Q: What does r²SCAN give for AlZnMoTi (space group Pmmm)?
A: The total EPC strength λ is 0.382 and the electron mean free path at 300 K is 7.904 nm.

Q: What does r²SCAN give for YSc2 (space group P6/mmm)?
A: The density of states N(E) averaged over approximately EF ± 0.2 eV is 2.048 states/eV per atom, the mean carrier speed at the Fermi energy is 2.052 10⁵ m/s, the direction-averaged ωp is 3.141 eV, the bare in-plane plasma frequency ωp,ab is 2.870 eV, the Drude ħω_p (c-axis component) is 3.622 eV and the orientation-averaged ρλ product is 11.59 10⁻¹⁶ Ω m².

Q: What does r2SCAN+SOC give for ZnTi (space group P4/mmm)?
A: The density of states N(E) averaged over approximately EF ± 0.2 eV is 0.963 states/eV per atom, the mean carrier speed at the Fermi energy is 3.105 10⁵ m/s, the direction-averaged ωp is 4.485 eV, the bare in-plane plasma frequency ωp,ab is 4.638 eV, the Drude ħω_p (c-axis component) is 4.162 eV and the orientation-averaged ρλ product is 9.095 10⁻¹⁶ Ω m².

Task: estimate the HSE result for AlHg3La (space group I4mm) (remark: without LO-TO splitting).
Answer: top zone-centre optical mode 299 cm-1

Q: What does HSE give for InY3O (space group Pm-3m)?
A: The density of states N(E) averaged over approximately EF ± 0.2 eV is 0.418 states/eV per atom.

Task: estimate the HSE result for Ta2Ni (space group Fmmm) (remark: without LO-TO splitting).
Answer: top zone-centre optical mode 218 cm-1

Task: estimate the HSE result for cubic spinel Ge2SiN4 (+3% biaxial strain in the (111) plane).
Answer: computed energy gap 2.55 eV

Q: What does GGA-PBEsol give for CsYIn2Br3Cl3 (space group P1)?
A: The V/N is 36.1 Å³ per atom.

Q: What does r²SCAN give for Nb2AuC (space group R-3m)?
A: The V/N is 15.0 Å³ per atom.

Q: What does GGA-PBEsol give for SnInSb (space group P3m1)?
A: The lowest zone-center optical phonon frequency (negative if imaginary) is 85.06 cm-1.

Task: estimate the GGA-PBEsol result for Ge3As4 (space group I-43d).
Answer: V/N 22.3 Å³ per atom

Q: What does HSE give for ZrGe (space group Fm-3m) (remark: doubtful: it includes the strain energy of another functional's geometry)?
A: The formation energy is -0.85 eV per atom.

Q: What does TASK give for Sn3CdO4 (space group Pmm2) (on the lattice of MgSn3O4)?
A: The computed energy gap is 0.27 eV.

Task: estimate the BEEF-vdW result for 3R-NbSe2.
Answer: V/N 23.6 Å³ per atom
When it is measured, the volume is 21.62 Å³/atom (diffraction).

Q: What does PBEsol+DMFT give for Pt5Rh (space group Cmmm) (+3% biaxial strain in the (010) plane, other dimensions held)?
A: The largest screened d-shell local moment in the paramagnetic phase is 0.339 μ_B, the largest unscreened (instantaneous) d-shell local moment is 1.323 μ_B and the quasiparticle mass enhancement factor m*/mb is 1.095.

Q: What does HSE give for TiBe2 (space group P6/mmm)?
A: The density of states N(E) averaged over approximately EF ± 0.2 eV is 0.429 states/eV per atom and the mean carrier speed at the Fermi energy is 5.437 10⁵ m/s.

Task: estimate the GGA-PBEsol result for CdZnMg2Te4 (space group I-4) (remark: without LO-TO splitting).
Answer: top zone-centre optical mode 259 cm-1

Task: estimate the BLYP result for Sr2OTe (space group P4/nmm).
Answer: computed minimum direct band gap 2.154 eV

Q: What does r²SCAN give for D022 Ni3Nb (+1% uniaxial strain along [110], other dimensions held)?
A: The average nearest-neighbour interatomic distance is 2.550 angstrom, the shortest Ni nearest-neighbour distance is 2.550 angstrom and the distance from Ni to its farthest first-shell neighbor is 2.592 angstrom.

Task: estimate the GGA-PBEsol result for V3NbTa (space group Cm) (at 12 GPa).
Answer: lowest zone-center optical phonon frequency (negative if imaginary) 143.3 cm-1

Task: estimate the GGA-PBEsol result for Li4AgBr5 (space group R3m).
Answer: stiffness matrix element C13 16.93 GPa, stiffness matrix element C33 34.21 GPa, stiffness matrix element C44 5.05 GPa, VRH Poisson's ratio 0.386, longitudinal sound velocity vl (polycrystalline) 2.888 km s⁻¹ and polycrystalline shear wave velocity 1.244 km s⁻¹

Task: estimate the PET-OMat-S (machine-learned potential) result for NaSbTe2 (space group P4mm).
Answer: V/N 33.1 Å³ per atom

Q: What does GGA-PBEsol give for PdTi5 (space group Cmmm) (+3% uniaxial strain along [100], other dimensions held)?
A: The density of states N(E) averaged over approximately EF ± 0.2 eV is 1.483 states/eV per atom, the strain-induced change in total energy is 8.817 meV atom⁻¹ and the axial stress under uniaxial loading (tensile positive) is 5.327 GPa.

Task: estimate the r2SCANh+SOC result for Sn2Ge2SSe3 (space group Pm) (+1% biaxial strain in the (001) plane).
Answer: computed minimum direct band gap 1.612 eV

Task: estimate the r²SCAN result for Ca3CdO4 (space group Pmmm) (remark: doubtful).
Answer: orientationally averaged effective hole mass (harmonic average) 1.077 m₀

Task: estimate the r2SCAN+D4 result for Au2Rb5CsBr4 (space group C2/m) (-1.5% biaxial strain in the (001) plane).
Answer: lowest zone-center optical phonon frequency (negative if imaginary) 33.00 cm-1, average electronic part of the relative permittivity 2.828 and polarization-averaged long-wavelength refractive index 1.682

Q: What does DFT-LDA give for chalcopyrite ZnSiAs2?
A: The computed energy gap is 0.96 eV.
Experimentally, it has a band gap of 1.7 eV (chalcopyrite, 300 K, direct).

Q: What does OFR2 give for GaPt7 (space group Fm-3m) (on the lattice of Rh7Ga) (remark: doubtful)?
A: The density of states N(E) averaged over approximately EF ± 0.2 eV is 0.982 states/eV per atom.

Q: What does vdW-DF2 give for InAg3Sr2 (space group Cm)?
A: The V/N is 29.9 Å³ per atom.

Task: estimate the r²SCAN result for TiZrHf2N4 (space group Cmmm).
Answer: V/N 11.2 Å³ per atom

Q: What does rVV10 give for SbPTeSe2 (space group Cm)?
A: The lowest zone-center optical phonon frequency (negative if imaginary) is -97.12 cm-1.

Task: estimate the rVV10 result for CuC2N3 (space group Cmcm) (+1% biaxial strain in the (001) plane).
Answer: strain-induced change in total energy 0.239 meV atom⁻¹ and mean in-plane normal stress in the tension-positive convention 0.278 GPa